First-principles data

Formula, Symmetry, experiment, Theory, Remark, Bulk/shear modulus ratio, Longitudinal sound velocity [km s⁻¹], Transverse sound velocity [km s⁻¹], Average sound velocity [km s⁻¹], Debye temperature [K], Minimum phonon thermal conductivity [W/mK]
Cu3CrS4, "P-43m, no. 215", -, DFT-r2SCAN, "metallic, and in good metals electrons carry most of the heat", 1.99, 4.38, 2.40, 2.68, 297, 0.71
Sr2In7, "P-3m1, no. 164", -, DFT-r2SCAN, "metallic, and in good metals electrons carry most of the heat", 3.00, 3.06, 1.47, 1.65, 161, 0.36
Bi2Sb3, "Cm, no. 8", -, r2SCAN+rVV10, "metallic, and in good metals electrons carry most of the heat", 1.68, 2.91, 1.68, 1.86, 174, 0.34
Mg5Ag3, "I4/mmm, no. 139", -, DFT-r2SCAN, "metallic, and in good metals electrons carry most of the heat", 2.00, 4.51, 2.47, 2.75, 308, 0.74
Nb4SnC2As, P-6m2, -, DFT-r2SCAN, "metallic, and in good metals electrons carry most of the heat", 2.00, 6.22, 3.41, 3.80, 457, 1.2
SrMgZn2, "Pnma, no. 62", -, DFT-r2SCAN, "metallic, and in good metals electrons carry most of the heat", 2.13, 3.89, 2.09, 2.34, 239, 0.53
Li2La2Si3, "Cmcm, no. 63", -, DFT-r2SCAN, "metallic, and in good metals electrons carry most of the heat", 1.36, 5.55, 3.38, 3.74, 403, 0.90
Zr2Ir3Al, "P63/mmc, no. 194", -, DFT-r2SCAN, "metallic, and in good metals electrons carry most of the heat", 2.67, 5.00, 2.50, 2.81, 328, 0.86
MgSiTeO6, P-31c, -, DFT-r2SCAN, -, 1.65, 7.36, 4.26, 4.72, 648, 1.9
HfO2, Pbcn, "HfO2 (P21/c): Debye temperature = 484 K (polycrystal, from elastic constants, from sonic-resonance elastic moduli)", DFT-r2SCAN, -, 2.31, 5.63, 2.95, 3.30, 426, 1.2
CoSc7I12, "R-3, no. 148", -, r2SCAN+rVV10, -, 1.43, 3.03, 1.82, 2.01, 188, 0.37
BaBiF7, Pa-3, -, DFT-r2SCAN, -, 2.27, 3.58, 1.89, 2.11, 260, 0.70